At the BEEF-vdW level, trigonal GST shows a volume of 33.0 Å³/atom.

According to PET-OMat-S+D3(BJ) (machine-learned potential), ordered InSe0.75S0.25 in P3m1 has a volume of 28.5 Å³/atom.

Experimentally, C18H14O2S2 (P-1) at ambient pressure has a volume of 10.94 Å³/atom (293 K, diffraction). At the rVV10 level, C18H14O2S2 in P-1 (at 2 GPa) shows a volume of 9.2 Å³/atom.

According to hybrid DFT (HSE06), CdPb4S3Se2 in I4/mmm (-2.4% uniaxial strain along [001]) has a volume of 26.4 Å³/atom.

At the DFT (r2SCAN) level, AgAsSc2Se2 in I-4m2 shows a volume of 27.8 Å³/atom.

Measurements on SbNS2Cl6 (Immm) at ambient pressure find a volume of 26.22 Å³/atom (diffraction). At the rev-vdW-DF2 level, SbNS2Cl6 in Immm (at 6 GPa) shows a volume of 20.8 Å³/atom.

At the DFT (r2SCAN) level, C3MoTaTi2 in P-1 (P-1 order with 80% unlike pairs) shows a volume of 11.8 Å³/atom.

At the DFT (PBEsol) level, BaCuNiO5Y in P4mm shows a volume of 11.9 Å³/atom.

According to MACE-MPA-0 (machine-learned potential), CdB2O4 (cadmium metaborate) in I4/m has a volume of 11.0 Å³/atom.

At the DFT (PBEsol) level, Ca2In9La in P4/mmm shows a volume of 25.2 Å³/atom.

As measured, AlNi (Pm-3m) has a volume of 11.96 Å³/atom (diffraction). At the SevenNet-0 (machine-learned potential) level, AlNi in C2/m shows a volume of 13.0 Å³/atom.

At the PET-OMat-S (machine-learned potential) level, Al4GaSiY2 in Amm2 (+1.5% biaxial strain in the (001) plane) shows a volume of 19.5 Å³/atom.